LiORb (space group P4/nmm); PBEsol0; theoretical Eg^dir 2.988 eV
anti-La2O3-type Mg3Sb2; GW (G0W0 from PBE); theoretical Eg^dir 1.673 eV
BrO3Rb (space group R3m), +1% biaxial strain in the (0001) plane; GW (G0W0 from PBE); theoretical Eg^dir 6.445 eV
zinc-blende GaP (space group F-43m); GW (G0W0 from PBE); theoretical Eg^dir 2.792 eV; vs experimental value: smallest direct gap 2.77 eV (298 K, spectroscopic ellipsometry)
sphalerite SeZn, -1.6% uniaxial strain along [001]; HSE06@PBE; theoretical Eg^dir 2.353 eV; vs experimental value: unstrained SeZn (cubic, F-43m): band gap 2.6 eV
half-Heusler TiNiSn (space group F-43m), at 7.5 GPa; PBE; theoretical Eg^dir 1.232 eV
HfPtSi (space group F-43m); PBEsol; theoretical Eg^dir 2.139 eV
ScInN2 (space group P4/mmm); MS2; theoretical Eg^dir 1.115 eV
3C-CSi, -2% uniaxial strain along [110]; PBE+D3(BJ); theoretical Eg^dir 4.393 eV; vs experimental value: unstrained CSi (cubic, F-43m): smallest direct gap 6.0 eV (300 K)
delafossite CuGaO2 (space group R-3m), at 10 GPa; PBEsol; theoretical Eg^dir 1.937 eV; vs experimental value: CuGaO2 (Pna21): optical gap 1.47 eV (at an unstated temperature, by diffuse reflectance, on a powder)
normal spinel Al2MgO4; revPBE+D3(BJ); theoretical Eg^dir 5.389 eV
cubic InP (space group F-43m), -0.75% biaxial strain in the (111) plane; GW (G0W0 from PBE); theoretical Eg^dir 1.206 eV; vs experimental value: unstrained InP (zincblende, F-43m): band gap 1.34 eV (300 K, direct)
InGaN2 (space group P-4m2), +2% biaxial strain in the (110) plane; LDA; theoretical Eg^dir 0.150 eV; vs experimental value: In0.5Ga0.5N (alloy, wurtzite, P63mc): band gap 1.75 eV (film, 295 K, optical absorption)
rock-salt BaTe, at 2 GPa; HSE06@PBE; theoretical Eg^dir 2.433 eV
hexagonal La2O3 (space group P-3m1), at 10 GPa; GW (G0W0 from PBE); theoretical Eg^dir 5.338 eV; vs experimental value: La2O3 (C-form, Ia-3): optical gap 5.6 eV (film, onset of strong absorption, UV absorption edge)
defect chalcopyrite Ga2Se4Zn; LDA; theoretical Eg^dir 1.316 eV; vs experimental value: band gap 2.2 eV (defect chalcopyrite, 298 K, approximate)
B20 OsSi; GW (G0W0 from PBE); theoretical Eg^dir 0.893 eV; vs experimental value: band gap 0.34 eV (cubic FeSi type, 300 K)
GeMgN2 (space group I-42d); r2SCANh; theoretical Eg^dir 3.849 eV; vs experimental value: GeMgN2 (Pna21): band gap 4.28 eV (film, optical transmittance)
GaGeHSr (space group P3m1), +1% biaxial strain in the (0001) plane; PBEsol; theoretical Eg^dir 0.199 eV
SrZn2As2 (space group P-3m1), on the lattice of SrZn2P2; HSE06@PBE; theoretical Eg^dir 1.480 eV
antifluorite Li2S (space group Fm-3m); HSE06@PBE; theoretical Eg^dir 5.407 eV
K4P2Zn (space group R-3m); PBE0@PBE; theoretical Eg^dir 2.428 eV
vacancy-ordered double perovskite Cl6Rb2Ti; LDA; theoretical Eg^dir 1.969 eV
zinc-blende SZn; PBE0; theoretical Eg^dir 4.160 eV; vs experimental value: band gap 3.6 eV (β, 0 K)